mBEEF predicts that monoclinic Pb$_3$Sn$_3$Se$_2$Te$_4$ in C2/m (remark: doubtful) has a m$_e$* of 0.14 m_e.
r2SCAN+rVV10 gives trigonal BTe in P$\bar{3}$m1 an average volume per atom of 21.2 A^3/atom.
WC predicts that wurtzite zinc telluride in P6$_3$mc (remark: without LO-TO splitting) has a top zone-centre optical mode of 185 cm-1. In experiments on ZnTe (F-43m), the highest zone-centre phonon is 176.8 cm⁻¹ (inelastic neutron scattering at room temperature).
DFT (PBEsol) gives Li2CdSnTe4 in I-42m a lowest optical-branch frequency at the BZ center (negative for an imaginary mode) of 36.05 cm-1.